Compound & Space group & Functional & Cell volume per atom [Å³/atom] & measured \\
\hline
monoclinic Zr$_3$SnSi$_4$S$_2$O$_{14}$ & No. 6 & MACE-MPA-0 (machine-learned potential) & 12.9 & - \\
monoclinic In$_2$AlGaP$_4$ & No. 8 & MACE-MPA-0 (machine-learned potential) & 23.6 & - \\
tetragonal Cd$_4$S$_2$TeSe & No. 121 & DFT-LDA & 27.0 & - \\
fcc Al & - & MACE-MPA-0 (machine-learned potential) & 16.5 & volume 16.60 Å³/atom (diffraction) \\
orthorhombic PdIn$_4$ & No. 68 & DFT (PBE) & 24.6 & - \\
Zn4Se2STe & Pm & r2SCAN+D3(BJ) & 22.7 & - \\
orthorhombic ZrTaW$_2$Si$_8$ & No. 21 & DFT (PBEsol) & 14.3 & - \\
wurtzite CdS & P63mc & Stillinger-Weber (force field) & 24.8 & volume 25.12 Å³/atom (diffraction) \\
Ga2Al2As3Sb & R3m & PET-OMat-S (machine-learned potential) & 25.3 & - \\
fcc Co & - & DFT (PBEsol) & 10.5 & volume 11.17 Å³/atom (diffraction) \\
rock-salt PbSe & Fm-3m & DFT-LDA & 27.0 & volume 28.71 Å³/atom (diffraction) \\
rhombohedral SnGe & No. 166 & AM05 & 29.0 & - \\